Calculated properties

Mn2AlO6 (space group P-31m); DFT (PBEsol); volume: 8.9 Å³/atom
MgSO4 (space group I41/amd); DFT (r2SCAN); volume: 10.2 Å³/atom; vs experimental value: MgSO4 (Pnma): volume = 11.35 Å³/atom (diffraction)
Sn5Se5S (space group C2/m); DFT (PBEsol); volume: 26.2 Å³/atom
Ti2TaWCo8Ni4 (space group Fmm2); PET-OMat-S (machine-learned potential); volume: 11.7 Å³/atom
Hg3STe2 (space group Imm2); r2SCAN+D4; volume: 31.7 Å³/atom
Na2SeS (space group P63mc); hybrid DFT (HSE06); volume: 23.8 Å³/atom
HfZr2N (space group Cmc21); MACE-MPA-0 (machine-learned potential); volume: 17.9 Å³/atom
Sr5Ta4O15 (space group P-3m1); DFT (PBEsol); volume: 13.2 Å³/atom